compound  space group  system  theory  remark  average volume per atom [Å³/atom]  lab value
B2 VRu  Pm-3m  -  BEEF-vdW  -  13.6  volume 13.37 Å³/atom (diffraction)
LaCoZn3  Pm-3m  at 15 GPa  MACE-MPA-0 (machine-learned potential)  -  17.3  -
beta-tungsten monoboride  -  -  N12  -  10.5  WB (I41/amd): volume 10.27 Å³/atom (diffraction)
C2H6Zn  P21/c  at 0.5 GPa  r2SCAN+D3(BJ)  -  8.8  C2H6Zn (P21/c) at ambient pressure: volume 10.61 Å³/atom (150 K, diffraction)
C4 F6  R-3m, #166  at 6 gigapascals  DFT (LDA)  -  9.8  -
Ag1 Au1 Pd2 Pt7  Cm, #8  biaxially strained by +0.5% in the (010) plane  MACE-MPA-0 (machine-learned potential)  -  15.9  -
Au1 La3 O6  P2/m, #10  -  vdW-DF2  -  16.9  -
Ge2 In1 Lu1 O7  C2/m, #12  -  MACE-MPA-0 (machine-learned potential)  -  13.6  -
BaPd2Ga  Pmmn  -  SevenNet-l3i5 (machine-learned potential)  -  24.5  -
Ge2 La1 Pd1 Pt1  I-4m2, #119  -  DFT-r2SCAN  -  19.6  -
S4 Se1 Sn8 Te3  C2/m, #12  uniaxially strained by +2% along [001]  MACE-MPA-0 (machine-learned potential)  -  28.4  -
Cd3 Mg1 S2 Te2  Pmm2, #25  biaxially strained by +1.6% in the (100) plane  DFT-r2SCAN  -  29.9  -
Ba2Sc2O5  P4/mmm  at 9 GPa  rigid-ion Morse (force field)  -  14.8  -
Br3 F1 H2 Sc2  P3m1, #156  -  rev-vdW-DF2  -  16.9  -
D019 Fe3Ga  P63/mmc  -  GAM  -  12.6  Fe3Ga (Pm-3m): volume 12.67 Å³/atom (diffraction)
Zr2InN MAX phase  -  -  DFT-PBEsol  -  17.1  -
Mo1 Nb1 Se4  Pmma, #51  -  GFN1-xTB (tight binding)  -  18.9  -
Al1 Mg3 Pd4  P4/mmm, #123  P4/mmm ordering, 33% unlike pairs  DFT-PBEsol  -  15.2  -
Co4 Mo1 Ti5  P4/mmm, #123  biaxially strained by +2.25% in the (001) plane  DFT-PBEsol  -  13.5  -
Y2Zr2BiSb  Cmmm  -  SevenNet-0 (machine-learned potential)  -  26.2  -
ordered Ta0.2Nb0.8P  R-3m, #166  at 6 gigapascals  SevenNet-0 (machine-learned potential)  doubtful: it relaxed to a cell whose proportions differ from the given one's by over 8%  15.7  -
ordered In0.4Ga0.6As  Imm2, #44  -  MACE-MPA-0 (machine-learned potential)  -  26.1  -
Ca1 H1 Mg1 P1  P63mc, #186  -  DFT-r2SCAN  -  18.7  -
Lu1 Mg3 N3 O3 Ti2  C2/m, #12  -  SevenNet-0 (machine-learned potential)  -  10.5  -
Bi1 In2 La1 O6  Pmn21, #31  -  PET-OMAD-S (machine-learned potential)  -  13.9  -
ordered CoGa0.75Al0.25  R-3m, #166  at 3 gigapascals  DFT-HSE06  -  11.2  -
Ba3 Ge1 S4  P4/mmm, #123  -  PET-OMat-S (machine-learned potential)  -  31.0  -
ordered Mg0.5Zn0.5S  P-4m2, #115  biaxially strained by -0.75% in the (001) plane  SCAN  -  20.7  -
In2 Li3  R-3m, #166  biaxially strained by -1% in the (0001) plane  DFT-r2SCAN  -  18.5  unstrained In2 Li3 (R-3m): volume 19.18 Å³/atom (diffraction)
Cu1 Ni2 Sc3  P-3m1, #164  biaxially strained by -0.8% in the (0001) plane  DFT-r2SCAN  -  15.9  -
Bi1 Cu3 Se4  I-42m, #121  -  DFT-PBEsol  -  22.8  -
SrAg4Zn  P-6m2  +3% biaxial strain in the (0001) plane  DFT (LDA)  -  20.3  -